Simulation summary

Calculations on Na$_2$Si$_2$O$_3$Se$_2$ [P321] with r2SCAN meta-GGA yield a V/N of 21.4 Å^3/atom.

In experiments on Ni3Co (alloy, Fm-3m), the ordered moment is 1.9 μB (for Co, neutron diffuse scattering) and the saturation moment per atom is 0.9625 μB (magnetic induction). With r2SCAN meta-GGA, we obtain for Ni$_3$Co [P6$_3$/mmc] a max. atomic moment of 2.08 Bohr magnetons, a μ_0M_s of 1.15 T, an unsigned degree of spin polarisation at E$_F$ of 78 % and a lowest energy among non-FM spin configurations, referenced to FM of 70 meV per magnetic atom.

Calculations on the (111) surface of fcc Ca [Fm-3m] with r2SCAN meta-GGA yield a surface energy per unit area of 0.50 J m-2.

Calculations on Sr5AgAs3 [P63/mcm] with HSE06 hybrid DFT yield a calculated energy band gap of 0.47 eV.

Calculations on CuPt$_2$(1 3 $\bar{1}$) surface [C2/m] with r²SCAN+rVV10 yield a work function Φ of 5.53 eV.

Calculations on Zr26Pd27Sn27 [F-43m] with r2SCAN meta-GGA yield a shear modulus G of 54 GPa and a Young's modulus E of 140 GPa.

With r2SCAN meta-GGA, we obtain for Au$_2$Ti$_3$C$_2$ [P$\bar{3}$m1] a net magnetic moment μ of 0.00 μB per atom.

With r²SCAN+rVV10, we obtain for LiBaInS3 [Imm2] a net magnetic moment μ of 0.00 μB per atom.